r²SCAN predicts that a two-dimensional (2D) nanosheet of BiScSTe2 has a calculated width of the largest electronic gap close to EF of 1.166 eV and a calculated occupied-unoccupied gap of 1.166 eV.
HSE predicts that Cs2SnBr3I3 in Fmm2 has a calculated width of the largest electronic gap close to EF of 2.403 eV and a calculated occupied-unoccupied gap of 1.418 eV. Measurements on Cs2SnBr3I3 (cubic, Fm-3m) find a band gap of 1.43 eV.
PBEsol0 gives MgBi2TiS6 in R3 a calculated width of the largest electronic gap close to EF of 2.229 eV and a calculated occupied-unoccupied gap of 2.229 eV.
PBE0 predicts that neutral interstitial Al in Ga3Al3As5Sb in P3m1 (supercell of 36 atoms) (remark: doubtful) has a calculated width of the largest electronic gap close to EF of 1.000 eV, a total spin magnetic moment of the cell of 0.000 μ_B and a largest atomic spin magnetic moment of 0.000 μ_B.
DFT-LDA predicts that CsPbI3 in I4/mcm has a calculated width of the largest electronic gap close to EF of 1.415 eV and a calculated occupied-unoccupied gap of 1.415 eV.
r²SCAN+D3(BJ) gives O substituting for Br in Al2Se2ClBr in Pmm2 (under -1.2% of biaxial strain in the (001) plane (on the ordered crystal's own axes), 1 in 4) a calculated width of the largest electronic gap close to EF of 1.526 eV and a calculated occupied-unoccupied gap of 0.000 eV.
HSE06@PBE predicts that neutral O in an interstitial position in ordered Sn0.25Si0.75C in R3m (supercell of 32 atoms) has a calculated width of the largest electronic gap close to EF of 1.038 eV and a calculated occupied-unoccupied gap of 1.038 eV.
SCAN predicts that a neutral Al vacancy defect in Ga2AlAs3 in P3m1 (+3% equibiaxial strain in (0001) ∥ cubic {111}, supercell size: 24 atoms) has a calculated width of the largest electronic gap close to EF of 0.285 eV and a calculated occupied-unoccupied gap of 0.000 eV.
HSE06@PBE predicts that ordered MoSe1.5Te0.5 in P3m1 (ε_biaxial = -1.5%, strain plane (0001)) has a calculated width of the largest electronic gap close to EF of 1.099 eV and a calculated occupied-unoccupied gap of 1.099 eV. Experiment gives MoSe1.5Te0.5 (alloy, P63/mmc) an optical gap of 1.42 eV (1 layer, photoluminescence peak).
r²SCAN predicts that a neutral Zn vacancy defect in ZGP in P-4m2 (supercell of 32 atoms) (remark: doubtful: the moment doesn't fit the electron count, so bands are partly filled on this k-mesh) has a calculated width of the largest electronic gap close to EF of 0.240 eV and a calculated occupied-unoccupied gap of 0.000 eV. Experiment gives undoped ZnGeP2 (I-42d) a band gap of 2.0 eV (single crystal, absorption edge and electroreflectance).
HSEsol predicts that P substituting for Se in Al4SeS3 in P3m1 (1 in 4) has a calculated width of the largest electronic gap close to EF of 0.601 eV, a calculated occupied-unoccupied gap of 0.295 eV, a total spin magnetic moment of the cell of 1 μ_B and a largest atomic spin magnetic moment of 0.243 μ_B.
GGA-PBE predicts that a N-on-O substitution (site 3 of 5) in TaNbO5 in Pm (doped with 5% nitrogen) (remark: doubtful) has a calculated width of the largest electronic gap close to EF of 0.744 eV.
DFT-LDA gives montroydite (mercury oxide) a calculated width of the largest electronic gap close to EF of 1.006 eV and a calculated occupied-unoccupied gap of 1.006 eV. Measurements on HgO (Pnma) find a band gap of 2.19 eV (photoconductivity).
HSE gives ZrSnC2 in P3m1 a calculated width of the largest electronic gap close to EF of 1.120 eV and a calculated occupied-unoccupied gap of 1.120 eV.
PBE0 predicts that a Sb-on-Se substitution in ordered CdSe0.5Te0.5 in P-4m2 (doped with 12.5% antimony) (remark: doubtful: the k-mesh, or the interpolation on it, may be too coarse) has a calculated width of the largest electronic gap close to EF of 1.155 eV, a calculated occupied-unoccupied gap of 1.155 eV, a total spin magnetic moment of the cell of 1 μ_B and a largest atomic spin magnetic moment of 0.242 μ_B.
mBJ predicts that rock-salt CsF in Fm-3m has a calculated width of the largest electronic gap close to EF of 7.644 eV and a calculated occupied-unoccupied gap of 7.644 eV. Experimentally, CsF (Fm-3m) has a band gap of 9.9 eV (rocksalt).
HSE06@PBE predicts that ordered CdTe0.75Se0.25 in R3m (ε_biaxial = -3%, strain plane (111)) has a calculated width of the largest electronic gap close to EF of 1.385 eV and a calculated occupied-unoccupied gap of 1.385 eV.
DFT-LDA predicts that a Ga-on-Si substitution (site 1 of 2) in ordered Ge0.5Si2.5N4 in I-4 (on 1 of 10 sublattice sites) has a calculated width of the largest electronic gap close to EF of 3.413 eV and a calculated occupied-unoccupied gap of 0.000 eV.
rVV10 predicts that an Al-on-In substitution in ordered In0.25Ga0.75Se in P3m1 (on 1 of 4 sublattice sites) has a calculated width of the largest electronic gap close to EF of 0.217 eV and a calculated occupied-unoccupied gap of 0.217 eV.
HSE06+D3(BJ) gives ordered SnS1.25Se0.75 in R3m a calculated width of the largest electronic gap close to EF of 1.402 eV and a calculated occupied-unoccupied gap of 1.402 eV. As measured, SnS1.25Se0.75 (alloy, P-3m1) has an optical gap of 1.71 eV (300 K, piezoreflectance).
PBE0 predicts that Sc2GeSiO7 in Cm has a calculated width of the largest electronic gap close to EF of 7.213 eV and a calculated occupied-unoccupied gap of 7.213 eV.
MS2 predicts that Cd5HgS6 in Pm has a calculated width of the largest electronic gap close to EF of 1.088 eV and a calculated occupied-unoccupied gap of 1.088 eV.
vdW-DF-C09 gives γ-gallium(II) selenide in R3m a calculated width of the largest electronic gap close to EF of 0.757 eV and a calculated occupied-unoccupied gap of 0.757 eV. Measurements on GaSe (R3m) find a band gap of 2.0 eV.
RPBE gives GeSi2O6 in C2 a calculated width of the largest electronic gap close to EF of 4.720 eV and a calculated occupied-unoccupied gap of 4.720 eV.
TPSS gives 2H-SiC in P63mc a calculated width of the largest electronic gap close to EF of 2.234 eV and a calculated occupied-unoccupied gap of 2.234 eV. Experiment gives it a band gap of 3.2 eV (2H).
HSE06+D3(BJ)-ATM gives In4GaP5 in Cm a calculated width of the largest electronic gap close to EF of 1.291 eV and a calculated occupied-unoccupied gap of 1.291 eV. In experiments on Ga0.2In0.8P (alloy, F-43m), the band gap is 1.54 eV (single crystal, 300 K, direct, absorption).
r²SCAN gives an As-on-Ge substitution (next to 3 Ge and 1 Si) in ordered Si0.5Ge0.5 in P21/m (in-plane biaxial strain of +2%, (001) orientation (pseudocubic {110}), 1-in-16 substitution) a calculated width of the largest electronic gap close to EF of 0.433 eV and a calculated occupied-unoccupied gap of 0.000 eV. Experiment gives Si0.5Ge0.5 (alloy, amorphous) an optical gap of 1.43 eV (film, hydrogenated a-Si,Ge:H, about 50 at.% Ge, magnetron sputtered, Tauc plot).
DFT-LDA predicts that neutral O in an interstitial position in potassium tetrachloridoferrate(III) in P21/c (supercell of 24 atoms) has a calculated width of the largest electronic gap close to EF of 0.709 eV and a calculated occupied-unoccupied gap of 0.709 eV.
r²SCAN+rVV10 gives a neutral Ge-on-Sb antisite defect (site 2 of 2) in GeSb2S4 in R3m (supercell of 28 atoms) a calculated width of the largest electronic gap close to EF of 0.376 eV and a calculated occupied-unoccupied gap of 0.000 eV.
revPBE+D3(BJ) gives a Mg-on-Li substitution (site 4 of 5) in Li5PCl2 in P2/m (on 1 of 20 sublattice sites) a calculated width of the largest electronic gap close to EF of 0.858 eV and a calculated occupied-unoccupied gap of 0.254 eV.
GGA-PBE predicts that a vanadium-on-W substitution in ordered W0.5Mo0.5S2 in P-6m2 (on 1 of 4 sublattice sites) (remark: doubtful) has a calculated width of the largest electronic gap close to EF of 0.504 eV. Experimentally, undoped W0.5Mo0.5S2 (alloy, P63/mmc) has a band gap of 1.4 eV (photoluminescence at ambient conditions).
HSE06@PBE predicts that orthorhombic barium dichloride in Pnma has a calculated width of the largest electronic gap close to EF of 6.445 eV and a calculated occupied-unoccupied gap of 6.445 eV.